[DFT (PBEsol)] alumotantite (TaAlO4), neutral Va_{O} (next to 2 Al and 1 Ta), 48-atom cell: theoretical maximum bandgap in the neighbourhood of the Fermi energy = 2.321 eV, theoretical HOMO-LUMO gap = 0.866 eV
[DFT-LDA] NaLi2Cu3Cl6 (P31m) (remark: doubtful: it includes the strain energy of another functional's geometry): ΔE_mix vs. P3m1 LiCuCl2 and P3m1 NaCuCl2 = -22.11 meV/atom
[DFT (PBE)] Mo2W3(010) slab (Fmmm), 4.5 Å film: mean NN distance = 2.586 Å, film thickness t from the outermost nuclear positions = 2.161 Å, shortest nearest-neighbor distance = 2.514 Å
[DFT (PBEsol)] ZnNaAs (P4/nmm), Te_{As}, under +2.25% of biaxial strain in the (001) plane, 6.25% Te: lattice constant a = 4.217 Å, c = 7.000 Å, mean distance between the dopant and its 4 nearest neighbours = 2.845 Å, relative change in volume per atom = 0.854 %
[DFT (r2SCAN)] HfN(10-10) slab (P6_3/mmc), 10.8 Å film: E_vac − EF = 3.97 eV [measured: HfN (Fm-3m): work function = 3.7 eV]
[DFT (PBEsol)] rhombohedral Al4C3(11-20) slab, 5.0 Å film: EA = 4.46 eV
[MACE-MPA-0 (machine-learned potential)] CdMg4S5 (R3m): C44 = 15.84 GPa, VRH Poisson's ratio = 0.351, polycrystalline longitudinal sound velocity = 5.564 km/s, polycrystalline transverse sound velocity = 2.662 km/s, elastic-constant Debye temperature TD = 309.8 K
[SevenNet-0+D3(BJ) (machine-learned potential)] alpha-quartz SiO2(0001) slab, 5.5 Å film: surface energy σ = 2.45 J/m2 [measured: SiO2 (quartz, P3121): mean surface energy = 0.78 J/m² (powder)]
[DFT-LDA] CuAu-ordered AlGaN2 (P-4m2), Ge_{Ga}, 25% Ge: theoretical maximum bandgap in the neighbourhood of the Fermi energy = 2.666 eV, theoretical HOMO-LUMO gap = 0.000 eV
[SevenNet-0 (machine-learned potential)] In3GaO6 (R3), Cl substituting for O (site 2 of 2), 1 in 24: substitutional energy = 2.71 eV
[DFT (PBEsol)] Sn8AuPd, (010) slab, about 12 Å thick (on the ordered crystal's own axes), with Bi for the outermost Sn: theoretical band gap Eg = 0.00 eV
[PBE+D3(BJ)] moncheite (PtTe2), neutral Te_{Pt}, 27-atom cell (remark: doubtful: the cell, or its vacuum, may be too small for this result): density of states within about 0.4 eV of the Fermi energy = 0.401 states/eV per atom
[DFT (PBE)] CuPt-type AlInP2, Si_{Al}, 1 in 7: theoretical maximum bandgap in the neighbourhood of the Fermi energy = 1.250 eV, theoretical HOMO-LUMO gap = 0.000 eV [measured: Al0.5In0.5P (alloy, F-43m): smallest direct gap = 2.61 eV (film, 6e+17 carriers per cm³, p-type cladding layer in laser structure, photoreflectance)]
[PW91] Na2Li2ScNbN4 (Pm) (remark: doubtful): reciprocal of the direction-averaged inverse hole effective mass = 0.744 m0
[HSEsol] KI (Pm-3m), (110) surface, 12.3 Å film: E_vac − E_VBM = 5.77 eV [measured: KI (Fm-3m): ionisation energy = 7.19 eV (photoelectric threshold)]
[RPBE] Ge2N2O(110) slab (Cmc2_1), 19.7 Å film (remark: doubtful: it includes the strain energy of another functional's geometry): surface energy σ = 1.19 J/m2
[DFT (PBEsol)] BiSbSeTe2, Cd substituting for Bi in a sheet, 1 in 4 (remark: doubtful): E_vac − EF = 5.24 eV
[MACE-MPA-0 (machine-learned potential)] Ni3CoRh (Imm2): ΔEf = 0.03 eV atom⁻¹
[DFT (PBEsol)] SnSi2O6 (C2/c), neutral Va_{Sn}, 36-atom cell: total magnetic moment per cell = 4 μB
[PET-OMAD-S (machine-learned potential)] HfTiN2 (P4/nmm), (100) surface, 6.3 Å film: surface energy σ = 2.85 J/m2
[DFT (PBEsol)] Ga2InP3 (P6_3mc), neutral Va_{In}, 36-atom cell, from the pure elements (remark: doubtful): E_form = 3.32 eV
[DFT-LDA] TiGe3O8 (Imm2): mass density = 5.031 g/cm³, mean NN distance = 1.799 Å, lattice constant a = 3.708 Å, b lattice parameter = 8.279 Å, c = 8.467 Å, average distance from Ti to its 4 nearest neighbors = 1.839 Å
[DFT (PBEsol)] Ti2ZrHf2N5(010) slab (Imm2), 4.4 Å film: density of states within about 0.2 eV of the Fermi energy = 0.566 states/eV per atom
[SCAN] cubic WNiSr2O6 (Fm-3m): highest spin magnetic moment among all atomic sites = 1.693 μB [measured: WNiSr2O6 (I4/m): ordered moment = 1.9 μB (for Ni, give or take 0.2, at 1.5 K, by neutron diffraction, on a powder)]